Computed values

Sr<sub>2</sub>AlGeP [P2<sub>1</sub>/m, no. 11], (010) face, 8.5 Å film
functional: PBEsol
calculated band gap E<sub>g</sub>: 0.31 eV

YFe<sub>4</sub>Si<sub>2</sub> [P4<sub>2</sub>/mnm, no. 136], (100) face, 10.5 Å film
functional: HISS
calculated band gap E<sub>g</sub>: 0.00 eV

Sc4ZnC2Bi [P-6m2], (11-20) surface, 6.7 Å film
functional: HSE06
calculated band gap E<sub>g</sub>: 0.00 eV

Y<sub>3</sub>Au<sub>2</sub>Zn<sub>3</sub>, (010)-oriented slab, about 10 Å thick (on the ordered crystal's own axes)
functional: HSE06
calculated band gap E<sub>g</sub>: 0.00 eV

NbMnIrAl [F-43m]
functional: MS-B86bl
calculated band gap E<sub>g</sub>: 0.00 eV

CdSn<sub>5</sub>Te<sub>5</sub>S [Cm, no. 8]
functional: BEEF-vdW
calculated band gap E<sub>g</sub>: 0.23 eV

MgCd<sub>2</sub>Se<sub>3</sub> [P-3m1, no. 164]
functional: N12-SX
calculated band gap E<sub>g</sub>: 0.91 eV

monoclinic NaSbS<sub>2</sub> [C2/c, no. 15]
functional: PBEsol+D3
calculated band gap E<sub>g</sub>: 0.91 eV
experiment: optical gap 1.73 eV (at room temperature, by diffuse reflectance, on a powder)